Task: estimate the r2SCAN+U result for Mn₂Ca₃Si₄O₁₄ in C2/c.
Answer: net magnetic moment μ 0.35 μB/atom

Q: What does r2SCAN with spin–orbit coupling give for holes in NH₄CsF₂ in Pnma (remark: The holes are so heavy that they may hop rather than move in bands, which the calculation assumes)?
A: The Seebeck coefficient (1e+18 cm⁻³ doping, 900 K) is 887 μV K⁻¹, the Seebeck coefficient (1e+19 cm⁻³ doping, 900 K) is 688 μV K⁻¹, the Seebeck coefficient (1e+20 cm⁻³ doping, 900 K) is 490 μV K⁻¹ and the Seebeck coefficient (1e+21 cm⁻³ doping, 900 K) is 294 μV K⁻¹.

Task: estimate the r2SCAN+U result for ferrous dititanate in C2/c.
Answer: single-axis rms displacement u_rms (Fe, 298 K) 0.075 Å, single-axis rms displacement u_rms (Ti, 298 K) 0.070 Å and single-axis rms displacement u_rms (O, 298 K) 0.078 Å

Q: What does HSE06 with spin–orbit coupling give for holes in PbSb₂Te₄ in R3̄m?
A: The highest power factor normalised by the relaxation time at 300 K is 13 ×10¹⁰ W/(m K² s), the highest power factor normalised by the relaxation time at 600 K is 32 ×10¹⁰ W/(m K² s) and the highest power factor normalised by the relaxation time at 900 K is 53 ×10¹⁰ W/(m K² s).

Task: estimate the DFT-r2SCAN result for AgLa₃GeS₇ in P6₃.
Answer: average second-order on-site IFC of Ag atoms 98 N/m, average second-order on-site IFC of La atoms 106 N/m, average second-order on-site IFC of Ge atoms 263 N/m and average second-order on-site IFC of S atoms 114 N/m

Task: estimate the r2SCAN and r2SCAN+rVV10 result for CdMgGe₂As₄ in I4̄.
Answer: largest electro-optic tensor element rij 5.19 pm/V, (n³r)_max 207 pm/V and highest n³r normalized by the relative permittivity in the field direction 15.0 pm/V

Task: estimate the DFT-r2SCAN result for Y3O3S in R-3 (at 300 K).
Answer: median mean free path of heat-carrying phonons 67 nm, median vg of heat-carrying phonons 3.3 km/s and median relaxation time τ of the heat carriers 20 ps

Q: What does r2SCAN+rVV10 give for CrPSe3S in C2/m?
A: The Cr-projected mean phonon frequency is 227 cm-1, the P-projected mean phonon frequency is 371 cm-1, the Se-projected mean phonon frequency is 144 cm-1 and the S-projected mean phonon frequency is 268 cm-1.

Task: estimate the r2SCAN+rVV10 result for In₂SrAs₂ in P6₃/mmc.
Answer: u_rms of Sr along c at 298 K 0.109 Å, rms thermal displacement of Sr atoms normal to the c axis at 298 K 0.097 Å, u_rms of In along c at 298 K 0.100 Å, rms thermal displacement of In atoms normal to the c axis at 298 K 0.105 Å, u_rms of As along c at 298 K 0.104 Å and rms thermal displacement of As atoms normal to the c axis at 298 K 0.091 Å

Task: estimate the r2SCAN+U result for Rh2O3(II)-type diiron trioxide.
Answer: atomic volume 9.9 Å³ per atom
When Fe2O3 (R-3c) is measured, the volume is 10.06 Å³/atom (diffraction).

Q: What does r2SCAN with spin–orbit coupling give for holes in NaZr2(PO4)3 in R-3c?
A: The Seebeck coefficient (1e+18 cm⁻³ doping, 600 K) is 690 μV K⁻¹, the Seebeck coefficient (1e+19 cm⁻³ doping, 600 K) is 492 μV K⁻¹, the Seebeck coefficient (1e+20 cm⁻³ doping, 600 K) is 295 μV K⁻¹ and the Seebeck coefficient (1e+21 cm⁻³ doping, 600 K) is 107 μV K⁻¹.

Task: estimate the r2SCAN+rVV10 result for Ga₂MgTe₄ in I4̄ (temp. 600 K).
Answer: cubic anharmonic force as a percentage of the harmonic force at classical thermal displacements 27, four-phonon percentage of the total scattering rate of heat-carrying phonons 15 and percentage of lattice thermal conductivity from wave-like tunnelling 4

Task: estimate the r2SCAN+rVV10 result for VWSe2S2 in P-6m2 (remark: may be too low, without LO-TO splitting).
Answer: phonon cutoff frequency 427 cm-1

Q: What does r2SCAN and r2SCAN+rVV10 give for olivine-type Ca₂GeS₄?
A: The largest ωLO among the polar modes is 439 cm-1.

Q: What does r2SCAN+U give for CoMgSrF₆ in P3̄1c?
A: The u_rms of Sr along c at 298 K is 0.082 Å, the rms thermal displacement of Sr atoms normal to the c axis at 298 K is 0.101 Å, the u_rms of Mg along c at 298 K is 0.105 Å, the rms thermal displacement of Mg atoms normal to the c axis at 298 K is 0.088 Å, the u_rms of Co along c at 298 K is 0.109 Å and the rms thermal displacement of Co atoms normal to the c axis at 298 K is 0.085 Å.

Task: estimate the r2SCAN+rVV10 result for RbCs₂As₂Cl₉ in P3̄m1.
Answer: average second-order on-site IFC of Cs atoms 29 N/m, average second-order on-site IFC of Rb atoms 13 N/m, average second-order on-site IFC of As atoms 144 N/m and average second-order on-site IFC of Cl atoms 52 N/m

Task: estimate the r2SCAN with spin–orbit coupling result for holes in BiCa₃P in Pnma (remark: The undoped crystal's own electrons and holes change the coefficient by 10 μV/K or more up to 10¹⁸ per cm³ at 900 K, and the second set's often at heavier doping and lower temperature too. Those values hang on the gap, and on giving electrons and holes the same relaxation time. r2SCAN usually makes a gap too narrow. HSE06 gives these bands a gap of 1.12 eV).
Answer: maximum PF/τ at 300 K with a Seebeck coefficient of at least 100 μV/K in magnitude 3.7 ×10¹⁰ W/(m K² s)

Q: What does DFT-r2SCAN give for alpha-Mg2V2O7 in P21/c (at 600 K)?
A: The phonon frequency at which cumulative κ_lat reaches 50% of the total is 74 cm-1 and the phonon frequency at which cumulative κ_lat reaches 90% of the total is 171 cm-1.

Q: What does r2SCAN+U give for GeV₂O₆ in P1̄?
A: The net magnetic moment μ is 0.22 μB/atom.

Q: What does HSE06 with spin–orbit coupling give for AlScCO in R3̄m?
A: The intrinsic Seebeck coefficient at 600 K with DOS scattering is 134 μV K⁻¹ and the intrinsic Seebeck coefficient at 900 K with DOS scattering is 138 μV K⁻¹.

Q: What does r2SCAN+rVV10 give for CdTbRbTe₃ in Cmcm?
A: The rms displacement u_rms of Rb along [100] at T = 298 K is 0.146 Å, the RMS atomic displacement (Rb, b axis, 298 K) is 0.149 Å, the u_rms of Rb along c at 298 K is 0.207 Å, the rms displacement u_rms of Tb along [100] at T = 298 K is 0.102 Å, the RMS atomic displacement (Tb, b axis, 298 K) is 0.137 Å and the u_rms of Tb along c at 298 K is 0.109 Å.

Task: estimate the r2SCAN with spin–orbit coupling result for holes in Ti₃PtS₈ in R3̄m (remark: The undoped crystal's own electrons and holes change the coefficient by 10 μV/K or more up to 10¹⁹ per cm³ at 600 K and up to 10²⁰ at 900 K, and the second set's often at heavier doping and lower temperature too. Those values hang on the gap, and on giving electrons and holes the same relaxation time. r2SCAN usually makes a gap too narrow. HSE06 gives these bands a gap of 0.74 eV).
Answer: Seebeck coefficient (1e+18 cm⁻³ doping, 600 K) 124 μV K⁻¹, Seebeck coefficient (1e+19 cm⁻³ doping, 600 K) 277 μV K⁻¹, Seebeck coefficient (1e+20 cm⁻³ doping, 600 K) 205 μV K⁻¹ and Seebeck coefficient (1e+21 cm⁻³ doping, 600 K) 95 μV K⁻¹

Task: estimate the HSE06 with spin–orbit coupling result for electrons in AlZnAsSe in R3m.
Answer: Seebeck coefficient (1e+18 cm⁻³ doping, 900 K) -431 μV K⁻¹, Seebeck coefficient (1e+19 cm⁻³ doping, 900 K) -251 μV K⁻¹ and Seebeck coefficient (1e+20 cm⁻³ doping, 900 K) -157 μV K⁻¹

Task: estimate the DFT-r2SCAN result for WMgCa₂N₄ in Pmn2₁.
Answer: average LO phonon energy 68 meV

Q: What does r2SCAN+rVV10 and r2SCAN give for CaSrSeS in R3m?
A: The strongest infrared line wavenumber is 201 cm-1, the band strength A of the most intense IR absorption is 769 km/mol, the total integrated IR intensity is 1303 km/mol and the largest ωLO among the polar modes is 300 cm-1.

Q: What does HSE06 with spin–orbit coupling give for holes in LiLa2SbO6 in P21/c?
A: The highest power factor normalised by the relaxation time at 300 K is 17 ×10¹⁰ W/(m K² s), the highest power factor normalised by the relaxation time at 600 K is 21 ×10¹⁰ W/(m K² s) and the highest power factor normalised by the relaxation time at 900 K is 20 ×10¹⁰ W/(m K² s).

Task: estimate the DFT-r2SCAN result for Ga₃Os in P4₂/mnm (temp. 300 K).
Answer: phonon frequency at 50% of cumulative κ_lat (grain size 100 nm) 65 cm-1 and phonon frequency at 90% of cumulative κ_lat (grain size 100 nm) 137 cm-1

Task: estimate the r2SCAN+rVV10 result for lizardite-1T (Mg₃Si₂O₉H₄) (remark: without LO-TO splitting).
Answer: highest phonon wavenumber at q = 0 (without LO–TO splitting) 3850 cm-1

Task: estimate the DFT-r2SCAN result for copper chromium diselenide in R3m (remark: without LO-TO splitting).
Answer: highest phonon wavenumber at q = 0 (without LO–TO splitting) 288 cm-1

Task: estimate the DFT-HSE06 result for holes in orthorhombic aluminium molybdate.
Answer: Seebeck coefficient (1e+18 cm⁻³ doping, 300 K) 662 μV K⁻¹, Seebeck coefficient (1e+19 cm⁻³ doping, 300 K) 464 μV K⁻¹, Seebeck coefficient (1e+20 cm⁻³ doping, 300 K) 273 μV K⁻¹ and Seebeck coefficient (1e+21 cm⁻³ doping, 300 K) 107 μV K⁻¹

Q: What does r2SCAN with spin–orbit coupling give for electrons in half-Heusler RhZrSb (remark: The undoped crystal's own electrons and holes change the coefficient by 10 μV/K or more up to 10¹⁸ per cm³ at 900 K, and the second set's often at heavier doping and lower temperature too. Those values hang on the gap, and on giving electrons and holes the same relaxation time. HSE06 gives these bands a gap of 1.49 eV)?
A: The Seebeck coefficient (1e+18 cm⁻³ doping, 900 K) is -739 μV K⁻¹, the Seebeck coefficient (1e+19 cm⁻³ doping, 900 K) is -601 μV K⁻¹, the Seebeck coefficient (1e+20 cm⁻³ doping, 900 K) is -404 μV K⁻¹ and the Seebeck coefficient (1e+21 cm⁻³ doping, 900 K) is -213 μV K⁻¹.

Q: What does r2SCAN+rVV10 give for inverse perovskite SnSr₃O?
A: The Sr–O nearest-neighbor distance is 2.56 Å and the Sr–Sn nearest-neighbor distance is 3.62 Å.